Computed values

- Pb4SSe2Te (P4/mmm): HLE17 harmonic mean of the directional hole effective masses 0.202 m_0
- HgTiO₃ (#148): DFT-r2SCAN highest Gamma-point phonon wavenumber of the calculated cell 664.0 cm⁻¹
- NbPt₃ (#221): DFT-r2SCAN atomic volume 16 Å3/atom [lab value: NbPt3 (P21/m): volume 15.35 Å³/atom (diffraction)]
- MnP-type PtSi, +1% uniaxial strain parallel to [001]: DFT-HSE06 DOS within ~0.2 eV of EF 0.181 states/eV per atom, E_strain 0.808 meV/atom, axial stress under uniaxial loading (tensile positive) 1.909 GPa
- AgAuAs2O4 (Pm): DFT-HSE06 heat of formation -0.6 eV atom⁻¹
- VTaNbIr (#216): r2SCAN+SOC atomic volume 16 Å3/atom
- Ti2C (P42/mnm): DFT-HSE06 DOS within ~0.2 eV of EF 0.443 states/eV per atom
- Ni₆Ge₂Si (#189): DFT-PBEsol bulk modulus K 187 GPa
- Ba₂Ag₂S₃O (#69): DFT-HSE06 polycrystalline transverse sound velocity 2.348 km/s, elastic Debye temperature θD 269.9 K
- YScS3 (C2/m): PET-OMAD-S+D3(BJ) (machine-learned potential) Hill-averaged shear modulus GH 24.30 GPa, isotropic Young's modulus in the Voigt–Reuss–Hill (VRH) scheme 61.48 GPa, highest Gamma-point phonon wavenumber of the calculated cell 348.4 cm⁻¹, ΔE_mix vs. P-3m1 Sc₂S₃ and P-3m1 Y₂S₃ 11.95 meV/atom, ν_VRH 0.265
- MoPt₂Au₂ (#164): vdW-DF3-opt1 calculated band gap 0.0 eV
- TaNbO₂Br₄I₂ (#8), +0.8% uniaxial strain parallel to [001]: r2SCAN+D3(BJ) minimum optical phonon frequency ω_min at the Γ point (imaginary modes negative) -122.0 cm⁻¹
- CdZn₄S₄Te (#160): DFT-HSE06 calculated band gap 1.1 eV
- CaAl₂Te₂Se₂ (#30): DFT-r2SCAN heat of formation -1.1 eV atom⁻¹
- IrPt₅ (#10): PET-OMAD-S (machine-learned potential) highest Gamma-point phonon wavenumber of the calculated cell 199.8 cm⁻¹
- wurtzite MgSe, +1.5% biaxial (11-20) strain at constant perpendicular cell length: r2SCAN+rVV10 E_strain 4.019 meV/atom, mean in-plane stress (negative in compression) 1.605 GPa